Simulation summary

AlB2-type LuB2 was studied in PBE+rVV10L (remark: without LO-TO splitting), where its maximum zone-center phonon frequency (no LO-TO splitting) equals 681 1/cm.
Within DFT (r2SCAN), Pd2Si (space group Fm-3m) (remark: without LO-TO splitting) is found to have a maximum zone-center phonon frequency (no LO-TO splitting) of 318 1/cm.
Within PET-OMat-S (machine-learned potential), NbTa5C3N3 (space group Imm2) (remark: without LO-TO splitting) is found to have a maximum zone-center phonon frequency (no LO-TO splitting) of 757 1/cm.
GeTi3O8 (space group P312) (-4.5% [0001] uniaxial strain, lateral dimensions fixed) was studied in DFT (PBEsol) (remark: without LO-TO splitting), where its maximum zone-center phonon frequency (no LO-TO splitting) equals 1057 1/cm.
Within PET-OMAD-S (machine-learned potential), corundum-type In2O3 (space group R-3c) ((0001) plane strained biaxially by +1%) (remark: without LO-TO splitting) is found to have a maximum zone-center phonon frequency (no LO-TO splitting) of 572 1/cm. Experimentally, unstrained In2O3 (R-3c) has a highest zone-centre phonon of 590.3 cm⁻¹ (powder, room-temperature Raman scattering).
Within PET-OMat-S (machine-learned potential), ReVNb2 (space group P2/m) (remark: without LO-TO splitting) is found to have a maximum zone-center phonon frequency (no LO-TO splitting) of 280 1/cm.
Si (space group C2/m) was studied in modified Tersoff (force field) (remark: without LO-TO splitting), where its maximum zone-center phonon frequency (no LO-TO splitting) equals 612 1/cm. Measurements on Si (diamond cubic, Fd-3m) find a highest zone-centre phonon of 520 cm⁻¹ (single crystal, micro-Raman).
GaAlN2 (space group P4/mmm) (+1% [110] uniaxial strain, lateral dimensions fixed) was studied in DFT (r2SCAN) (remark: without LO-TO splitting), where its maximum zone-center phonon frequency (no LO-TO splitting) equals 670 1/cm.
BeSO4 (space group I-4) was studied in DFT (r2SCAN) (remark: without LO-TO splitting), where its maximum zone-center phonon frequency (no LO-TO splitting) equals 1136 1/cm.
CdZn3S2Se2 (space group R3m) was studied in DFT (r2SCAN) (remark: without LO-TO splitting), where its maximum zone-center phonon frequency (no LO-TO splitting) equals 334 1/cm.
TiSi (space group Cmmm) (uniaxial [010] strain of +2%) was studied in DFT (PBE) (remark: without LO-TO splitting), where its maximum zone-center phonon frequency (no LO-TO splitting) equals 351 1/cm.
A sheet of WSSe (-2% biaxial strain in its plane) was studied in DFT (PBE) (remark: without LO-TO splitting), where its maximum zone-center phonon frequency (no LO-TO splitting) equals 411 1/cm.